At the rev-vdW-DF2 level, CuPt2Zn (I-4m2) shows an electronic density of states near the Fermi level (within about 0.2 eV) of 0.638 states/eV per atom and a Fermi velocity averaged over the Fermi surface of 4.164 10⁵ m/s. According to mBEEF, HgZnSeTe (R3m, rhombohedral) has an E_f of -0.37 eV/atom. According to HSE06 hybrid DFT, AuCu2In (I-4m2, tetragonal) has an E_f of -0.13 eV/atom. According to MACE-MPA-0 (machine-learned potential), CaMg2Te3 (Immm, orthorhombic) has a lowest optical-branch frequency at the BZ center (negative for an imaginary mode) of 29.07 cm⁻¹. At the r2SCAN meta-GGA level, GaAl2As3 (I-4m2, tetragonal) (pressure: 3 GPa) shows a calculated band gap of 1.73 eV. According to PET-MAD-S 1.6 (machine-learned potential), orthorhombic LaGaO3 (remark: without LO-TO splitting) has a maximum zone-center phonon frequency (no LO-TO splitting) of 694 cm⁻¹. According to CAM-B3LYP, InVO4 (I41/a, tetragonal) has a V/N of 11.0 Å^3/atom. Measurements on InVO4 (Cmcm) find a volume of 13.53 Å³/atom (diffraction). At the PBE0 level, InAl2NP2 (P3m1, trigonal) shows a calculated minimum direct energy gap of 1.524 eV. According to DFT (PBEsol), RuPSe (P21/c, monoclinic) (ε_biax = +1.5% in the (001) plane) has a calculated minimum direct energy gap of 0.857 eV. According to HSE06 hybrid DFT, Be2Hg2Se3Te (R3m, rhombohedral) has a calculated minimum direct energy gap of 0.204 eV. According to r2SCAN+D3(BJ), infinite-layer CaCuO2 has an E_f of -2.03 eV/atom. At the optB86b-vdW level, Mg4PdAu3Al2 (C2) shows an electronic density of states near the Fermi level (within about 0.4 eV) of 0.334 states/eV per atom. According to r2SCAN meta-GGA, CsRbCaH4 (I4mm) has a harmonic mean of the directional hole effective masses of 1.248 m₀, an isotropic shear modulus μ (Hill approximation) of 11.48 GPa, an E_VRH of 28.21 GPa, a C11 of 39.01 GPa and a C12 of 8.51 GPa. According to PBEsol+D3(BJ), Ba2BeN2 (I4/mmm, tetragonal) ([100] axis strained uniaxially by +1.5%) has a lowest optical-branch frequency at the BZ center (negative for an imaginary mode) of 55.69 cm⁻¹. At the DFT (PBEsol) level, VTiCN (R3m, rhombohedral) shows a V/N of 9.1 Å^3/atom. At the r2SCAN meta-GGA level, NaFeO3 (R-3c, rhombohedral) (remark: not the ground state) shows an isotropic shear modulus μ (Hill approximation) of 69.21 GPa, an E_VRH of 182.5 GPa, a largest local magnetic moment (spin contribution) of 2.384 Bohr magnetons, a VRH Poisson's ratio of 0.319 and a v_L (polycrystal) of 7.660 km s⁻¹. At the r2SCAN meta-GGA level, purple plague (AuAl2) shows a cell length a of 6.010 Å, a ρ of 7.677 g/cm³ and a nearest-neighbor distance averaged over all atoms of 2.603 Å. Experimentally, AuAl2 (Fm-3m) has a = 6.012 Å (fluorite) and a density of 7.71 g/cm³ (fcc, X-ray density from lattice constant). At the PET-OMat-S (machine-learned potential) level, Al2NP (P3m1, trigonal) (pressure: 2.5 GPa) shows a V/N of 14.9 Å^3/atom. At the r2SCAN meta-GGA level, CdAg2ZrS4 (I-4, tetragonal) shows a calculated minimum direct energy gap of 2.261 eV. According to r2SCAN meta-GGA, C40 NbGe2 has a lowest optical-branch frequency at the BZ center (negative for an imaginary mode) of 101.0 cm⁻¹. According to BLYP, Cs2MgI4 (I4/mmm, tetragonal) has an average electron effective mass of 0.44 m₀. At the DFT (PBEsol) level, BaAu2SnS2Se2 (C2, monoclinic) shows a ρ of 6.769 g/cm³, a nearest-neighbor distance averaged over all atoms of 2.487 Å, a cell length a of 10.44 Å, a unit cell dimension b of 7.773 Å, a cell length c of 6.672 Å and an angle between the a and c axes of the conventional cell of 127.8 °. According to GFN1-xTB (tight binding), Cu2ZnCl4 (P-42m, tetragonal) has a calculated minimum direct energy gap of 2.672 eV. According to r2SCAN meta-GGA, GaAl4PSb4 (R3m) has an E_f of -0.30 eV/atom. At the r2SCAN meta-GGA level, HgInPTe (R3m, rhombohedral) (using the HgInPSe cell parameters) shows a calculated band gap of 0.23 eV. According to WC, Pd3Ag3Sn2 (P-6m2, hexagonal) has an electronic density of states near the Fermi level (within about 0.2 eV) of 0.443 states/eV per atom. According to PBEsol+SOC, Au5Pb (R32, rhombohedral) has an electronic density of states near the Fermi level (within about 0.2 eV) of 0.293 states/eV per atom. At the DFT-LDA level, ScAuPtZn (F-43m, cubic) shows an electronic density of states near the Fermi level (within about 0.2 eV) of 0.427 states/eV per atom and a Fermi velocity averaged over the Fermi surface of 7.893 10⁵ m/s. According to OFR2, C15 NbCo2 (Fd-3m) (+1% biaxial strain in the (001) plane) has an electronic density of states near the Fermi level (within about 0.2 eV) of 1.561 states/eV per atom, an E_strained − E_unstrained of 2.699 meV atom⁻¹ and a mean in-plane stress σ_∥ (positive = tensile) of 3.897 GPa. At the r2SCAN+D3(BJ) level, Ca3NbVO8 (Cm, monoclinic) (remark: doubtful) shows a harmonic mean of the directional hole effective masses of 2.537 m₀. According to r2SCAN meta-GGA, hexagonal Pd2Ge (P-62m) (remark: without LO-TO splitting) has a maximum zone-center phonon frequency (no LO-TO splitting) of 236 cm⁻¹. According to PET-OMat-S (machine-learned potential), SrSc2TiO6 (P-3m1, trigonal) has a C44 of 47.18 GPa, a VRH Poisson's ratio of 0.363, a v_L (polycrystal) of 6.847 km s⁻¹, a polycrystalline transverse sound velocity of 3.171 km s⁻¹ and a θ_D from the mean sound velocity of 448.9 K.